First-principles data

r2SCAN run on tetragonal SrMgZnSi2 (P42/mmc) finished: calculated E_gap = 0.00 eV
HSE06 run on Nb15Co (Cmmm), +1.6% uniaxial strain along [010], other dimensions held finished: calculated E_gap = 0.00 eV
HSE06+D3(BJ) run on triclinic C14H10P4 (P-1) finished: calculated E_gap = 2.77 eV
r2SCAN run on defect chalcopyrite CdAl2Te4 (I-4) finished: calculated E_gap = 2.18 eV
MS2 run on monoclinic PbHfSiO5 (C2/c) finished: calculated E_gap = 3.51 eV
r2SCAN run on LiBaSbICl5 (P1) finished: calculated E_gap = 3.23 eV
HSE06+D3(BJ) run on trigonal Hf2ZrS4Te2 (P3m1) finished: calculated E_gap = 0.00 eV
r2SCAN+D3(BJ) run on orthorhombic Ta2WVS8 (Imm2), pressure: 0.5 GPa finished: calculated E_gap = 0.00 eV
HSE06 run on CsAgCdS2 (I-4m2) finished: calculated E_gap = 2.05 eV [experiment: CsAgCdS2 (alloy, I4/mmm): band gap = 2.42 eV (diffuse reflectance)]
HSE06 run on tetragonal Mo2FeGaN (P4/mmm), at the lattice parameters of Cr2FeGaN finished: calculated E_gap = 0.00 eV
r2SCAN run on trigonal Sc3NiZn2 (P-3m1), pressure: 6 GPa finished: calculated E_gap = 0.00 eV
HSE06 run on rhombohedral KNaSr2Cl6 (R3), -1.6% equibiaxial strain in (10-10) finished: calculated E_gap = 6.66 eV
HSEsol run on tetragonal ThMn2Si2 (I4/mmm), moments aligned ↑↑↓ finished: calculated E_gap = 0.00 eV
rVV10 run on Ar (Im-3m), at 2 GPa finished: calculated E_gap = 8.62 eV [experiment: Ar (solid, Fm-3m) at ambient pressure: band gap = 14.16 eV (4.2 K, exciton absorption series limit)]
rMS-RPBEl run on rock-salt cadmium(II) telluride (Fm-3m), -0.8% [001] uniaxial strain finished: calculated E_gap = 0.00 eV [experiment: unstrained CdTe (phase not stated): band gap = 1.5 eV (unstressed)]
HSE06 run on hexagonal Mn2Fe3Ge (P63/mmc) finished: calculated E_gap = 0.00 eV